## β-tin(II) telluride
WC results
volume: 31.5 A^3/atom
experimental value: volume = 31.55 Å³/atom (diffraction)

## wurtzite cadmium telluride (space group P63mc, No. 186)
LDA results
volume: 33.2 A^3/atom
experimental value: CdTe (F-43m): volume = 34.01 Å³/atom (diffraction)

## vacancy-ordered double perovskite cesium hexachlorotungstate(IV)
GGA-PBEsol results
volume: 28.9 A^3/atom
experimental value: volume = 29.87 Å³/atom (293 K, diffraction)

## AgAlS2 (silver aluminium sulfide) (space group P3m1, No. 156), ε_[0001] = +1.5%, uniaxial
r²SCAN results
volume: 18.4 A^3/atom
experimental value: unstrained AgAlS2 (P3m1): volume = 18.14 Å³/atom (diffraction)

## antifluorite lithium selenide, -1% equibiaxial strain in (111)
PBE+D3(BJ) results
volume: 16.5 A^3/atom
experimental value: unstrained Li2Se (Fm-3m): volume = 18.05 Å³/atom (diffraction)

## half-Heusler titanium cobalt antimonide (space group F-43m, No. 216), +1.2% equibiaxial strain in (001)
WC results
volume: 16.9 A^3/atom

## beta1-trinickel silicide, under 6 GPa pressure
GFN1-xTB (tight binding) results
volume: 11.7 A^3/atom

## body-centered cubic sodium, under 2 GPa pressure
EAM (force field) results
volume: 32.9 A^3/atom
experimental value: Na (Im-3m) at ambient pressure: volume = 37.98 Å³/atom (78 K, diffraction)

## Ti2VC2N (space group I4mm)
r²SCAN results
volume: 9.5 A^3/atom

## Al3NP2 (space group P3m1, No. 156)
SevenNet-0 (machine-learned potential) results
volume: 17.0 A^3/atom

## zirconium titanium tungsten nitride ZrTiW2N4 (space group I-4m2, No. 119)
PET-MAD-S 1.6 (machine-learned potential) results
volume: 10.4 A^3/atom

## B19 WIr, -0.75% equibiaxial strain in (001)
GGA-PBE results
volume: 15.0 A^3/atom
experimental value: unstrained WIr (Pmma): volume = 14.78 Å³/atom (diffraction)

## NiAs-type PtSn (space group P63/mmc), -2.4% biaxial strain in the (0001) plane
GGA-PBEsol results
volume: 19.4 A^3/atom
experimental value: unstrained PtSn (P63/mmc): volume = 19.81 Å³/atom (diffraction)

## cadmium zinc telluride Cd2ZnTe3 (space group I-4m2, No. 119)
PET-OMAD-S+D3(BJ) (machine-learned potential) results
volume: 30.9 A^3/atom

## zinc-blende BP (space group F-43m), -1.2% biaxial strain in the (001) plane
PBEsol+D3(BJ) results
volume: 11.1 A^3/atom
experimental value: unstrained BP (F-43m): volume = 11.77 Å³/atom (diffraction)

## rock-salt tin arsenide
WC results
volume: 23.4 A^3/atom

## rock-salt hafnium carbide, ε_[001] = +1.5%, uniaxial
GGA-PBE results
volume: 12.7 A^3/atom

## alpha-cristobalite SiO2 (space group P41212), at 1.5 GPa
PET-OMAD-S (machine-learned potential) results
volume: 13.4 A^3/atom
experimental value: SiO2 (P41212) at ambient pressure: volume = 14.40 Å³/atom (338 K, diffraction)

## ordered Mg0.5Zn0.5Se (space group R-3m, No. 166), +2% equibiaxial strain in (0001)
GGA-PBE results
volume: 20.7 A^3/atom

## Pt (space group Fm-3m), -1.2% biaxial strain in the (001) plane
EAM (force field) results
volume: 15.0 A^3/atom
experimental value: unstrained Pt (Fm-3m): volume = 15.08 Å³/atom (diffraction)

## ordered Cd0.5Mg0.5Te (space group R3m, No. 160)
GGA-PBEsol results
volume: 33.8 A^3/atom

## ordered Cd0.5Hg0.5S (space group R3m, No. 160)
PET-OMAD-S (machine-learned potential) results
volume: 25.0 A^3/atom

## ZrW2 intermetallic (space group Fd-3m, No. 227), -1% equibiaxial strain in (110)
GGA-PBEsol results
volume: 17.9 A^3/atom
experimental value: unstrained ZrW2 (Fd-3m): volume = 18.40 Å³/atom (diffraction)

## AlB2-type lutetium diboride (space group P6/mmm, No. 191)
GGA-PBE results
volume: 11.2 A^3/atom
experimental value: volume = 11.26 Å³/atom (diffraction)